First-principles data

* FeMnP (P4/nmm): PET-OMat-S (machine-learned potential) enthalpy of formation -0.50 eV atom⁻¹
* VInO<sub>3</sub> (Pnma): PET-OMat-S (machine-learned potential) volume 11.4 Å^3/atom
* GeSb<sub>2</sub>Te<sub>4</sub>, ultrathin sheet, +4% uniaxial strain along the shortest lattice vector: DFT (PBE) (remark: doubtful) ionization energy 4.64 eV
* GaInPAs (P3m1), (11-20)-plane biaxial strain: +0.5%: PET-OMat-S+D3(BJ) (machine-learned potential) (remark: without LO-TO splitting) highest optical phonon frequency at Γ 335 cm^-1
* Hf3Si5C4Ge4 (P3m1), at 5 GPa: r2SCAN meta-GGA volume 16.5 Å^3/atom
* Co<sub>6</sub>NbTa (P4/mmm): DFT (PBEsol) enthalpy of formation -0.24 eV atom⁻¹
* MgCaAsI (Pmm2), (001)-plane biaxial strain: +1%: PET-OMat-S+D3(BJ) (machine-learned potential) volume 35.7 Å^3/atom
* Bi<sub>2</sub>Te<sub>3</sub> (R-3m), (0001)-plane biaxial strain: -0.75%: DFT-LDA elastic strain energy 0.822 meV per atom, avg. in-plane stress (+ = tension) -0.540 GPa
* rocksalt GeS: DFT (PBE) volume 20.2 Å^3/atom [experiment: GeS (Pnma): volume = 20.48 Å³/atom (diffraction)]
* InYTe<sub>2</sub>Cl<sub>2</sub>, ultrathin sheet, isotropic in-plane strain of +1.2%: HSE06 hybrid DFT (remark: doubtful) EA 3.60 eV
* cubic PbRbBr<sub>3</sub>, at 2 GPa: DFT (PBE) volume 39.3 Å^3/atom
* δ-WN (P-6m2): DFT (PBE) a-axis lattice constant 2.871 Å, c-axis length 2.907 Å, theoretical density 15.83 g/cm3, average nearest-neighbor distance ⟨d<sub>NN</sub>⟩ 2.205 Å [experiment: a = 2.893, c = 2.826 Å (hexagonal, WC type (Bh), possibly oxygen-containing), density = 15940 kg/m³, or 15.94 g/cm³ (hexagonal)]
* PtPdNi2Si4 (Pm), +2.4% biaxial strain in the (001) plane, other dimensions held: DFT (PBE) average nearest-neighbor distance ⟨d<sub>NN</sub>⟩ 2.367 Å, minimum distance from Ni to its nearest neighbors 2.345 Å, maximum first-shell bond length around nickel 2.859 Å
* SnSSe (P2<sub>1</sub>/m), (100)-plane biaxial strain: -1.6%: PBE+D3(BJ) (remark: doubtful) perpendicular strain ε<sub>⊥</sub> along the (100) normal 1.307 %
* Ga7YP8 (P3m1): DFT (PBEsol) computed E<sub>gap</sub> 0.84 eV
* Ge<sub>2</sub>Si<sub>5</sub>C (Pmm2), [010], [001] shear strain component = +3.6%: DFT (PBEsol) density of states within about 0.2 eV of the Fermi energy 0.057 states/eV per atom, elastic strain energy 5.713 meV per atom, shear component of the stress tensor 2.812 GPa
* KMgH3 (Pm-3m), -0.75% biaxial strain in the (001) plane: PBE+D3 elastic strain energy 0.344 meV per atom, avg. in-plane stress (+ = tension) -0.589 GPa
* TiN: DFT (PBEsol) volume 9.4 Å^3/atom [experiment: volume = 9.51 Å³/atom (diffraction)]
* Ge<sub>5</sub>Sn (I-4m2), under uniaxial strain of -0.75% in the [001] direction: GFN1-xTB (tight binding) volume 25.5 Å^3/atom
* 2H-SnS<sub>2</sub> (P-3m1): PBE+D3 enthalpy of formation -0.43 eV atom⁻¹ [experiment: formation enthalpy = -154 kJ/mol, or -0.532 eV/atom (298 K)]
* Al<sub>2</sub>GaInP<sub>4</sub> (Pmm2): HSE06@PBE computed E<sub>gap</sub> 2.26 eV
* Pb<sub>2</sub>Sc<sub>2</sub>S<sub>5</sub>, ultrathin sheet: r2SCAN meta-GGA average nearest-neighbor distance ⟨d<sub>NN</sub>⟩ 2.715 Å, thickness between the outermost atoms 12.99 Å, a-axis lattice constant 3.916 Å, mean bond length between the Pb site and its 6 nearest neighbours 2.935 Å
* MgMnTe2 (R3m): DFT (PBE) (remark: not the ground state) volume 33.2 Å^3/atom
* ReCrCa<sub>2</sub>O<sub>6</sub> (Fm-3m): LDA (VWN) (remark: doubtful) density of states within about 0.2 eV of the Fermi energy 0.225 states/eV per atom, degree of spin polarisation around E<sub>F</sub> -93.63 %, maximum spin magnetic moment on a single atom 1.944 μ_B